First-principles data

Within r²SCAN, beta-BaCu2S2 is found to have a B_0 of 72 GPa. NbWCAs [Pmma] was studied in PET-MAD-S 1.6 (machine-learned potential), where its B_0 equals 184 GPa. Within MACE-MPA-0 (machine-learned potential), Hf4ZrC4N [R3m] is found to have a B_0 of 280 GPa. Within SevenNet-0 (machine-learned potential), the Ti-Ir-Al compound TiIrAl2 [I4/mmm] (remark: doubtful) is found to have a B_0 of 177 GPa. half-Heusler ScAuSn [F-43m] was studied in PBE, where its B_0 equals 90 GPa. ordered Sc0.8Al0.2N [R-3m] was studied in MACE-MPA-0 (machine-learned potential), where its B_0 equals 209 GPa. the chromium silicide Cr2Si [P-3m1] was studied in PET-OMat-S (machine-learned potential), where its B_0 equals 150 GPa. In experiments on ZrSiO4 (zircon, I41/amd), the bulk modulus is 225 GPa. Within PET-OMAD-S (machine-learned potential), ZrSiO4 [Cmmm] is found to have a B_0 of 244 GPa. Within SevenNet-0 (machine-learned potential), Zr2NS [R-3m] is found to have a B_0 of 158 GPa. Within RPBE, the barium aluminum tantalum oxide Ba2AlTaO6 [Fm-3m] (initially in the Fm-3m phase) is found to have a B_0 of 149 GPa. SiSnGe2O8 [P2/m] was studied in SevenNet-0 (machine-learned potential), where its B_0 equals 221 GPa. Within rVV10, the chromium niobium sulfide CrNbS4 [P-6m2] (remark: doubtful) is found to have a B_0 of 53 GPa. ScAsSe2Te [R3m] was studied in PBE+D3(BJ), where its B_0 equals 50 GPa. Within MACE-MPA-0 (machine-learned potential), the calcium silver arsenide CaAgAs [P6_3/mmc] is found to have a B_0 of 51 GPa. When In (fct, I4/mmm) is measured, the bulk modulus is 41.1 GPa. Within PBE, fcc In is found to have a B_0 of 36 GPa. Within PET-OMat-S (machine-learned potential), Be2Zn2S3Se [P3m1] is found to have a B_0 of 73 GPa. As measured, SiC (zinc blende (3C, beta), F-43m) has a bulk modulus of 225 GPa (quoted earlier experiment). 21R-SiC [R3m] was studied in Tersoff (force field), where its B_0 equals 224 GPa. Measurements on GeSe (Pnma) find a bulk modulus of 37.9 GPa. rock-salt GeSe was studied in r²SCAN, where its B_0 equals 64 GPa. Within PET-OMAD-S (machine-learned potential), In2AlBSb4 [Cm] is found to have a B_0 of 51 GPa. Within PBE, Lu3PbS4 [Pm-3m] is found to have a B_0 of 82 GPa. Within PET-OMat-S (machine-learned potential), the cadmium tin antimonide CdSnSb2 [I-42d] is found to have a B_0 of 38 GPa. Within MACE-MPA-0 (machine-learned potential), the Fe-Pd compound Fe4Pd [Fmmm] is found to have a B_0 of 183 GPa. When Mg (P63/mmc) is measured, the bulk modulus is 34 GPa (polycrystal, 293 K). Within PBEsol+D3(BJ), face-centered cubic Mg is found to have a B_0 of 41 GPa. ordered Mg0.5Zn0.5O [Cmmm] (input structure: orthorhombic Cmmm, polymorph 1) was studied in SevenNet-0 (machine-learned potential), where its B_0 equals 113 GPa.